Calculated properties

crystal; symmetry; expt.; theory; formation energy [eV/atom]
Li2Si2O5; No. 37; formation enthalpy -2560 kJ/mol (powder, 298.15 K, hydrofluoric acid solution calorimetry); DFT (r2SCAN); -2.83
Hg2InAs2Se6; No. 112; -; r2SCAN+rVV10; -0.24
Sc8Zr4Co2RuSnSi2; No. 71; -; DFT (r2SCAN); -0.48
BaRuO4; No. 14; -; DFT (r2SCAN); -1.81
Cu3PS4; No. 121; -; r2SCAN+rVV10; -0.37
La2Ti2O7; No. 36; -; r2SCAN+U; -3.65
Pb7BiTe8; No. 225; -; DFT (r2SCAN); -0.42
Ta11Pd20Hg8; Pmmn; -; r2SCAN+rVV10; -0.34
Tl2MgB4O10; P21/c; -; DFT (r2SCAN); -2.12
HfTiNb2C4; No. 119; -; DFT (r2SCAN); -0.84
Eu4Hf13N21; No. 12; -; DFT (PBEsol); -1.70
TiWO2(PO4)2; No. 4; -; r2SCANh; -2.57